Dy3Fe2B10 (P2/m) by r²SCAN → bulk modulus 185 GPa
orthorhombic Ti2Ba3O7 (No. 42) by r²SCAN → bulk modulus 101 GPa
orthorhombic Zn2HgSbI3 (No. 25) by r2SCAN+rVV10 → bulk modulus 20 GPa
FeSbO3 (Cm) by r2SCAN+U → bulk modulus 77 GPa
hexagonal In3CuRu2Zr3 (No. 189) by r²SCAN → bulk modulus 142 GPa
cubic Ru3ThC (No. 221) by r2SCAN+rVV10 → bulk modulus 242 GPa
hexagonal KH (No. 194) by r²SCAN → bulk modulus 14 GPa; vs expt.: KH (Fm-3m): bulk modulus 15.6 GPa (powder, high-pressure X-ray diffraction)
orthorhombic Bi5Y6Te7 (No. 49) by r2SCAN+rVV10 → bulk modulus 64 GPa
orthorhombic CuLuO3 (No. 62) by r2SCAN+U → bulk modulus 152 GPa
rhombohedral SiS2F12 (No. 148) by r2SCAN+rVV10 → bulk modulus 16 GPa
monoclinic NbAu2CuTeSe3 (No. 8) by r²SCAN → bulk modulus 35 GPa
Y2Zr2O7 (P-1) by r²SCAN → bulk modulus 168 GPa